{"formula": "ordered HgSe0.75Te0.25", "sg": "P3m1", "xc": "Stillinger-Weber (force field)", "wavenumber of the lowest-lying optical phonon at the Brillouin zone centre (negative if imaginary) [1/cm]": 28.81}
{"formula": "Ca5HfMn4O15", "sg": "R-3m", "xc": "PBE+U", "atomic volume [Å^3/atom]": 11}
{"formula": "BiScAl2O6", "sg": "I-42m", "case": "pressure: 2 GPa", "xc": "DFT (PBEsol)", "unit-cell edge length a [angstrom]": 5.177, "c-axis length [angstrom]": 7.440, "ρ [g/cm3]": 6.727, "mean distance to the closest neighbouring atom [angstrom]": 1.964, "minimum distance from Al to its nearest neighbors [angstrom]": 1.860, "maximum distance from Al to its first-shell neighbors [angstrom]": 1.903}
{"formula": "TaVO5", "sg": "I4mm", "xc": "PBEsol+U", "atomic volume [Å^3/atom]": 17, "lab value": "TaVO5 (Pnma): volume 16.19 Å³/atom (diffraction)"}